Computed values

Heusler TiFe$_{2}$Sn by rSCAN (remark: doubtful: the run may have ended in a false, metastable or unconverged electronic or spin state) → calculated E$_{g}$ (direct) 0.370 eV
CsNaMg$_{2}$AsP (space group Imm2) by hybrid DFT (HSE06) (remark: doubtful: it includes the strain energy of another functional's geometry) → energy relative to the composition-weighted average of CsNaMg$_{2}$P$_{2}$ and CsNaMg$_{2}$As$_{2}$ in their P4mm forms 0.900 meV/atom
B2 CoGa (space group Pm$\bar{3}$m), at 9 GPa by AM05 → electronic density of states near the Fermi level (within about 0.2 eV) 0.673 states/eV per atom, ⟨v$_{F}$⟩ 2.765 10⁵ m/s
wurtzite InP (space group P63mc), +0.75% uniaxial strain along [1-100] by GFN1-xTB (tight binding) → lowest ω$_{opt}$(Γ) (< 0 if imaginary) 46.40 1/cm
Ga$_{2}$TeSe (space group P$\bar{6}$m2), +2.4% uniaxial strain parallel to [11$\bar{2}$0] by DFT (LDA) → calculated E$_{gap}$ 0.00 eV; vs experimental value: GaTe0.5Se0.5 (alloy, monoclinic, C2/m): band gap 1.8 eV (nanostructure, photoluminescence)
Pt$_{3}$Pd (space group I4/mmm), +3% (001) biaxial strain, out-of-plane dimension fixed by DFT-PBEsol → electronic density of states near the Fermi level (within about 0.2 eV) 1.926 states/eV per atom, ⟨v$_{F}$⟩ 2.863 10⁵ m/s, energy relative to the unstrained structure 42.95 meV/atom, average of the two in-plane principal stresses (tension taken as positive) 14.05 GPa
HgMg$_{3}$O$_{4}$ (space group P$\bar{4}$m2) by r²SCAN+rVV10 → direction-averaged hole mass m$_{h}$ (harmonic mean) 1.387 m_e
NiAgZn$_{5}$ (space group P4/mmm) by PBEsol+DMFT → long-time d-shell moment in the paramagnet (maximum over sites) 0.043 μ_B, largest instantaneous d-shell moment m$_{inst}$ 0.856 μ_B, ratio of the quasiparticle effective mass to the band mass 1.069
InGa$_{2}$Sn (space group P4/mmm) by DFT-PBEsol → electronic density of states near the Fermi level (within about 0.2 eV) 0.448 states/eV per atom, elastic tensor component C$_{11}$ 70.75 GPa, elastic tensor component C$_{12}$ 37.13 GPa, elastic tensor component C$_{13}$ 47.04 GPa, elastic tensor component C$_{33}$ 73.91 GPa, elastic tensor component C$_{44}$ 5.12 GPa
TaPd (space group P4/nmm), (001) biaxial strain, ε = -3% by PET-OMat-S (machine-learned potential) → atomic volume 16.5 Å3/atom
Cu2CoSiSe2Te2 (space group C2) by PBEsol+DMFT (remark: not the ground state) → calculated E$_{gap}$ 0.00 eV
Sn$_{2}$GeSi (space group C2) by hybrid DFT (HSE06) → heat of formation 0.08 eV atom⁻¹